First-principles data

compound; space group; functional; compression modulus [GPa]; measured
hexagonal Zr4C2AsS; P-6m2, No. 187; r2SCAN; 171; -
tetragonal barium neodymium copper oxide Ba2NdCu3O6; P4/mmm, No. 123; r2SCAN; 104; -
tetragonal Ti-Ni-Ru compound Ti3NiRu2; P4/mmm, No. 123; r2SCAN; 205; -
monoclinic barium platinum arsenide Ba12Pt5As; C2/m, No. 12; r2SCAN+rVV10; 16; -
tetragonal Hf-Pd-Cu compound Hf2PdCu3; P4mm, No. 99; r2SCAN; 155; -
rhombohedral Hf-Zr-Nb-Zn compound HfZr2NbZn8; R3m, No. 160; r2SCAN; 125; -
rhombohedral Ir-Pd compound Ir2Pd3; R-3m, No. 166; r2SCAN; 247; -
monoclinic Ni-Pd-Bi compound NiPd2Bi4; C2/m, No. 12; r2SCAN; 78; -
monoclinic lithium barium iron nitride LiBa2Fe2N3; C2/c, No. 15; r2SCAN; 69; -
monoclinic CuSe3O9; Cc, No. 9; r2SCAN; 15; -
triclinic C11H9N5S; P-1, No. 2; r2SCAN+rVV10; 15; -
CaMn2P2; P-3m1; r2SCAN; 64; -
hexagonal magnesium hafnium indium nitride MgHf4InN2; P-6m2, No. 187; r2SCAN; 135; -
Sc2HfRu3Si3; Amm2; r2SCAN; 181; -
orthorhombic Ba-Sr-Sn compound BaSrSn2; Cmcm, No. 63; r2SCAN; 33; -
SrCa4Pd5; P4/mmm; r2SCAN; 58; -
Co3GeSi2; P6/mmm; r2SCAN; 198; -
ZrTiO4; C2/m; r2SCAN; 176; ZrTiO4 (columbite-type (alpha-PbO2), disordered cations, Pbcn): bulk modulus 144 GPa (ceramic, 300 K, high-pressure x-ray diffraction)
trigonal BaCu2SiSe4; P3_221, No. 154; r2SCAN; 54; -
orthorhombic gadolinium scandium oxide GdScO3; Imma, No. 74; r2SCAN; 167; -
tetragonal Fe-Ni-Au compound FeNi6Au; P4/mmm, No. 123; r2SCAN; 203; -
monoclinic Eu4B4O11F2; C2/c, No. 15; r2SCAN; 141; -
tetragonal LaRhGeN; P4/nmm, No. 129; r2SCAN; 143; -
C8H2Cu2O6; R-3; r2SCAN+rVV10; 21; -
tetragonal SrNi2B2N; I4/mmm, No. 139; r2SCAN; 157; -
Ag2HgSnTe3S; Cm; r2SCAN+rVV10; 40; -
tetragonal Zr-Ti-In compound Zr6TiIn; P4/mmm, No. 123; r2SCAN; 96; -
cubic zinc chromium telluride ZnCr2Te4; Fd-3m, No. 227; r2SCAN+rVV10; 61; -
orthorhombic Mg-Zr-Ir compound Mg2ZrIr3; Cmmm, No. 65; r2SCAN; 176; -
Ti4VFe5; P4/mmm; r2SCAN; 89; -
orthorhombic manganese palladium sulfide MnPdS4; Imma, No. 74; r2SCAN; 50; -
orthorhombic Ba-Pt-In compound BaPtIn2; Cmcm, No. 63; r2SCAN; 51; -